Computed values

zinc-blende AlN by GGA-PBEsol → lattice constant a 4.380 Å, density 3.240 g/cm³, mean distance to the nearest neighbour 1.897 Å; vs experimental value: a = 4.38 Å (zincblende, 298 K); AlN (hexagonal, P63mc): density 3.25 g/cm³ (293 K)
GeSi4C5 (space group Cm), +3% uniaxial strain along [010] by GGA-PBE → energy relative to the unstrained cell 12.24 meV/atom, uniaxial stress, positive in tension 11.95 GPa
hexagonal WReSe4 (space group #187) by PBE+D3(BJ) → density 9.677 g/cm³, mean distance to the nearest neighbour 2.530 Å, lattice constant a 3.275 Å, lattice constant c 12.67 Å, mean distance from the W site to its 6 nearest neighbours 2.537 Å
In4AlP3As2 (space group R3m), -1.6% biaxial strain in the (0001) plane by r²SCAN+rVV10 → calculated smallest direct gap 0.692 eV
rock-salt LuTe by revTPSS (remark: without LO-TO splitting) → highest zone-center phonon frequency 153 cm-1
orthorhombic Mn2AlO4 (space group #74) by HSEsol → net magnetic moment 0.07 μB/atom
cubic perovskite CsPbF3, uniaxial strain ∥ [001]: +0.5% by CHGNet 0.3.0+D3(BJ) (machine-learned potential) (remark: without LO-TO splitting) → highest zone-center phonon frequency 204 cm-1
hexagonal Ni2AsBr (space group #187) by r2SCAN meta-GGA → density of states within about 0.2 eV of the Fermi level 0.799 states/eV per atom, mean Fermi velocity 2.887 10⁵ m/s
orthorhombic AlB3N4 (space group #44) by r²SCAN+D3(BJ) → longest distance from B to its first shell of neighbours 1.509 Å
anatase-type ZrO2 (space group I41/amd) by AM05 (remark: doubtful: it includes the strain energy of another functional's geometry) → energy relative to the P21/c structure 29.29 meV/atom
GaAl2N3 (space group Cm), Cm order with 50% unlike pairs by MACE-MPA-0 (machine-learned potential) → energy relative to the Cm order with 44% unlike pairs -3.489 meV/atom
NbP (space group I41md) by GGA-PBE (remark: doubtful) → elastic constant C44 92.01 GPa, Poisson's ratio (Hill average) 0.271, longitudinal speed of sound in a polycrystal 7.087 km/s, transverse speed of sound in a polycrystal 3.971 km/s, elastic Debye temperature 522.3 K; vs experimental value: C44 109 GPa (tetragonal non-centrosymmetric, single crystal, 77 K, ultrasound pulse-echo)